| Formula | Symmetry | Case | Method | Remark | Result | experiment |
|---|---|---|---|---|---|---|
| NiCo2Y3 | #123 | - | HISS | - | volume 21 Å³/atom | - |
| AlFe | #74 | biaxially strained by +2% in the (001) plane | DFT (PBEsol) | - | density of states within about 0.2 eV of the Fermi level 0.771 states/eV per atom; mean Fermi velocity 3.060 10⁵ m/s; spin polarisation near the Fermi level -39.15 %; largest spin moment on one atom 1.903 μB; energy relative to the unstrained cell 8.547 meV/atom; mean in-plane stress, positive in tension 5.445 GPa | unstrained AlFe (Pm-3m): ordered moment 0 μB (for Fe) |
| W4CuGa | I422 | - | r²SCAN-L | - | volume 15 Å³/atom | - |
| Al2TeSe4 | #87 | - | DFT (PBEsol) | without LO-TO splitting | highest zone-center phonon 403 cm-1 | - |
| PtCu3 | Pm-3m | - | DFT (PBEsol) | - | volume 12 Å³/atom | - |
| BaB2SiSe6 | #1 | - | optB86b-vdW | doubtful | electron effective mass 0.51 m_e | - |
| Al4ScP5 | #82 | - | SevenNet-l3i5 (machine-learned potential) | - | lowest optical phonon at the zone centre (negative if imaginary) 117.4 cm⁻¹ | - |
| GaZnAu | #189 | - | HSE06 hybrid DFT | - | density of states within about 0.2 eV of the Fermi level 0.248 states/eV per atom | - |
| CoAuIn3 | P3m1 | at 9 GPa | PBEsol+DMFT | - | largest lasting moment of a d shell in the paramagnet 0.135 μB; largest instantaneous moment of a d shell 1.359 μB; mass enhancement of the quasiparticles 1.285 | - |
| chalcopyrite MgSiP2 | #122 | uniaxial strain ∥ [110]: +1% | AM05 | - | theoretical band gap 1.2 eV | unstrained MgSiP2 (chalcopyrite, I-42d): band gap 2.03 eV (298 K, pseudodirect, E perpendicular to c, photoconductivity) |
| HfCu2Te3 | #11 | - | DFT (PBEsol) | - | bulk modulus 38 GPa | - |
| PbGeS2Se2 | #12 | - | vdW-DF2 | without LO-TO splitting | highest zone-center phonon 184 cm-1 | - |
| SrCu3Ag2 | Imm2 | - | r²SCAN+SOC | - | formation energy 0.1 eV/atom | - |
| AlGa2In | #123 | - | DFT (PBEsol) | without LO-TO splitting | highest zone-center phonon 197 cm-1 | - |
| TlAg2PO4 | #121 | - | r2SCAN meta-GGA | - | volume 15 Å³/atom | - |
| CsI2 | #12 | biaxially strained by +2% in the (100) plane | AM05 | - | theoretical band gap 1.7 eV | - |
| Ag2PdMg4 | #166 | - | DFT (PBEsol) | without LO-TO splitting | highest zone-center phonon 266 cm-1 | - |
| CrSi2-type TaGe2 | - | external pressure of 10 GPa | HSE12s | - | theoretical band gap 0.0 eV | TaGe2 (C40, P6222) at ambient pressure: band gap 0 eV (a metal, no gap) |
| YFCl2 | #194 | - | PET-MAD-S 1.6+D3(BJ) (machine-learned potential) | - | formation energy -3.3 eV/atom | - |
| InPbSb | P63mc | - | HSE06 hybrid DFT | - | theoretical band gap 0.0 eV | - |
| WTa3Nb8 | #12 | - | DFT (PBEsol) | - | density 11.72 g/cm³; mean distance to the nearest neighbour 2.807 Å; lattice constant a 9.222 Å; lattice constant b 9.211 Å; lattice constant c 5.426 Å; β of the conventional cell 115.4 ° | - |
| BiBa2K2Sb | #115 | (1,1) superlattice | AM05 | doubtful | hole mass (harmonic mean over directions) 1.156 m_e | - |
| RbCs3N6Cl2 | #75 | - | DFT (PBEsol) | - | elastic constant C33 33.09 GPa; elastic constant C44 4.76 GPa; Poisson's ratio (Hill average) 0.307; longitudinal speed of sound in a polycrystal 2.773 km/s; transverse speed of sound in a polycrystal 1.464 km/s; elastic Debye temperature 167.7 K | - |
| PbSi5 | #12 | - | HSE06 hybrid DFT | - | theoretical band gap 0.6 eV | - |